WReSe2Te2 (space group P3m1)
functional: optB88-vdW
remark: doubtful: it includes the strain energy of another functional's geometry
formation energy per atom: 0.00 eV/atom

Cs2HfI6 (space group Fm-3m)
functional: MACE-MPA-0 (machine-learned potential)
average volume per atom: 48.3 Å3/atom
lab value: volume 43.46 Å³/atom (diffraction)